Computed values

We ran r2SCAN on hexagonal Sn6V6Y [No. 191] and found that its volume is 18.4 Å3/atom.
When the (110) facet of orthorhombic Al3FeSi2 [No. 60] (spin-restricted) is calculated with r2SCAN, the γ_surf is 1.32 J/m².
When monoclinic K4Na2O15Si6 [No. 15] is calculated with r2SCAN, the theoretical density is 2.50 g/cc, the energy relative to competing phases is 4 meV atom⁻¹ and the cohesion energy is 5.56 eV atom⁻¹.
When SrCoN [P42/mmc] is calculated with r2SCAN, the net spin moment is 0.00 Bohr magnetons per atom.
We ran r2SCAN on cubic Ge3O12Sb4 [No. 220] and found that its net spin moment is 0.00 Bohr magnetons per atom.
We ran r2SCAN on the (150) facet of orthorhombic AlCHf3 [No. 63] and found that its γ_surf is 2.18 J/m².
We ran r2SCAN+rVV10 on Ba7B4S13 [C2/c] and found that its net spin moment is 0.00 Bohr magnetons per atom.
We ran r2SCAN on the (101) facet of orthorhombic Ir3La2Pb5 [No. 72] (remark: on (101), with the saddle 0.20 eV below the gas) and found that its kinetic barrier to dissociative adsorption of H2O gas with the r2SCAN meta-GGA is 0.00 eV.
When rhombohedral GaPSZn [No. 160] is calculated with the study of doping limits (r2SCAN, against HSE06's band edges), the n-type dopability limit below the conduction-band minimum (CBM) is 0.71 eV.
When hexagonal BCo6Si2 [No. 189] is calculated with r2SCAN, the net spin moment is 0.00 Bohr magnetons per atom.
When TaZn2Ga [P4/mmm] is calculated with r2SCAN, the K0 is 148 GPa.
When WTe3O12 [P-1] is calculated with r2SCAN+rVV10, the net spin moment is 0.00 Bohr magnetons per atom.
When MoSi31 [Cm] is calculated with r2SCAN, the theoretical density is 2.47 g/cc, the energy relative to competing phases is 146 meV atom⁻¹ and the cohesion energy is 4.60 eV atom⁻¹.
We ran r2SCAN on the (20-21) facet of hexagonal Ag5Na [No. 191] and found that its work function is 3.74 eV.
When monoclinic AsSe2 [No. 5] is calculated with HSE06, the calculated energy band gap is 1.63 eV.
When cubic BaF6Si [No. 216] is calculated with r2SCAN, the volume is 15.8 Å3/atom. Experiment gives BaF6Si (R-3m) a volume of 13.08 Å³/atom (diffraction).
When monoclinic NiO6Si2Zn [No. 15] is calculated with r2SCANh, the ΔEf is -2.47 eV atom⁻¹.
We ran RPBE on the (10-14) facet of rhombohedral GeTeTm2 [No. 166] (remark: on (10−14), next to Ge and Tm, at a higher saddle than the lowest, with the bond at 1.44 Å) and found that its RPBE transition-state energy for N2 dissociation is 1.772 eV.
When the (0001) surface of ZrTi3In2N2 [P3m1] is calculated with r2SCAN, the γ_surf is 1.88 J/m².
We ran r2SCAN0 on cubic F6SnSr [No. 225] and found that its ΔEf is -3.40 eV atom⁻¹.
We ran r2SCAN+D4 on orthorhombic La3NS3 [No. 62] and found that its ΔEf is -2.38 eV atom⁻¹.
When CaZn2AlSi [Imm2] is calculated with r2SCAN, the theoretical density is 4.12 g/cc, the energy relative to competing phases is -20 meV atom⁻¹, the cohesion energy is 3.03 eV atom⁻¹ and the total density of states (TDOS) at EF is 0.20 per eV per atom.
When monoclinic Al2As4Sr3 [No. 15] is calculated with r2SCAN+rVV10, the modulus of elasticity in shear is 31 GPa and the elastic modulus is 77 GPa.
When monoclinic AsP7S16Se8Zn8 [No. 8] is calculated with r2SCAN+D4, the net spin moment is 0.00 Bohr magnetons per atom.